First-principles data

At the rVV10 level, trigonal ZnCuO2 (#156) (keeping the CdZnO2 lattice) (remark: doubtful: a control may not isolate what it is meant to, or may not be quite as described) shows a net magnetic moment μ of 0.17 μB per atom.

According to AM05, BaSrLaRuO6 (R3) (-4.5% biaxial strain in the (0001) plane, other dimensions held) has a net magnetic moment μ of 0.30 μB per atom.

At the r2SCAN+rVV10 level, hexagonal VMoP2I2 (#187) shows a net magnetic moment μ of 0.50 μB per atom.

According to GGA-PBE, tetragonal Au5Co3 (#99) has a net magnetic moment μ of 0.66 μB per atom.

At the r²SCAN level, orthorhombic NiNaKF4 (#42) (-1% equibiaxial strain in (110)) shows a net magnetic moment μ of 0.00 μB per atom.

According to LDA, 1T-vanadium(IV) telluride (#164) (uniaxial strain ∥ [0001]: +3%) has a net magnetic moment μ of 0.19 μB per atom.

At the GGA-PBE level, hexagonal Sn2CoRu (#191) shows a net magnetic moment μ of 0.22 μB per atom.

At the GGA-PBE level, orthorhombic MnVZrSc (#47) (applied [100]–[010] shear of +2.25%) (remark: not the ground state) shows a net magnetic moment μ of 1.21 μB per atom.

In the lab, BiMnO3 (monoclinic distorted perovskite, C2/c) shows a saturation moment per atom of 0.784 μB (magnetization). At the rev-vdW-DF2 level, BiMnO3 (P4mm) shows a net magnetic moment μ of 0.00 μB per atom.

At the GGA-PBEsol level, tetragonal BiSnFeSr (#139) shows a net magnetic moment μ of 0.00 μB per atom.

According to LDA, trigonal ReSnS2Se2 (#156) has a net magnetic moment μ of 0.12 μB per atom.

At the GGA-PBEsol level, Fe2Co2PtNi3 (P4mm) (-3% uniaxial strain along [001]) shows a net magnetic moment μ of 1.40 μB per atom.

At the GGA-PBE level, orthorhombic Pt2FeMn (#47) (uniaxial strain ∥ [010]: -0.8%) shows a net magnetic moment μ of 0.00 μB per atom.

At the LDA level, trigonal Co7Rh3 (#156) (-1% equibiaxial strain in (0001)) shows a net magnetic moment μ of 1.18 μB per atom.

According to GGA-PBE, cubic AlDy3N (#221) has a net magnetic moment μ of 3.16 μB per atom.

At the PBE+U level, trigonal CrAg2F6 (#164) shows a net magnetic moment μ of 0.22 μB per atom.

According to r2SCAN+rVV10, cubic PtMn3 (#221) (remark: not the ground state) has a net magnetic moment μ of 3.06 μB per atom.

According to rSCAN, cubic MoNaK2F6 (#225) has a net magnetic moment μ of 0.30 μB per atom.

In the lab, FeVO3 (phase not stated) shows a saturation moment per atom of 0.03 μB (4.2 K, at 11 kG, weak net moment, vibrating coil magnetometer). At the GGA-PBEsol level, rhombohedral FeVO3 (#155) shows a net magnetic moment μ of 0.94 μB per atom.

At the GGA-PBEsol level, MgCd2Mn3Te6 (P4/mmm) (at 2 GPa) shows a net magnetic moment μ of 1.14 μB per atom.

According to GGA-PBE, orthorhombic Ru2PbSrO6 (#51) (ordered Pmma structure with 67% unlike-atom pairs) has a net magnetic moment μ of 0.38 μB per atom.

According to AM05+U, CdMn2ZnSe4 (Pm) has a net magnetic moment μ of 0.00 μB per atom.

At the PBEsol+U level, orthorhombic NiMnCl4 (#65) (applied [001]–[010] shear of +0.75%) shows a net magnetic moment μ of 0.50 μB per atom.

According to GGA-PBEsol, WReS4 (P-6m2) (at 6 GPa) has a net magnetic moment μ of 0.00 μB per atom.

According to LDA, MnRu2Al (I4/mmm) (-3% biaxial strain in the (001) plane, other dimensions held) has a net magnetic moment μ of 0.00 μB per atom.

At the GGA-PBEsol level, orthorhombic NiFe3B2 (#63) ((001) plane strained biaxially by +2%, remaining dimensions unchanged) shows a net magnetic moment μ of 0.96 μB per atom.

At the r2SCAN+rVV10 level, tetragonal RuHfSr2O6 (#87) shows a net magnetic moment μ of 0.20 μB per atom.

According to GGA-PBE, rhombohedral Ta3MnLi2O8 (#160) (uniaxial strain ∥ [0001]: +3%) has a net magnetic moment μ of 0.31 μB per atom.

At the GGA-PBE level, cubic NiSbP (#198) shows a net magnetic moment μ of 0.00 μB per atom.

At the PBE+U level, ilmenite-type manganese metastannate shows a net magnetic moment μ of 0.00 μB per atom.

At the GGA-PBEsol level, hexagonal Ti2V3Ge3 (#193) shows a net magnetic moment μ of 0.31 μB per atom.

According to r²SCAN, stannite copper iron tin sulphide has a net magnetic moment μ of 0.50 μB per atom.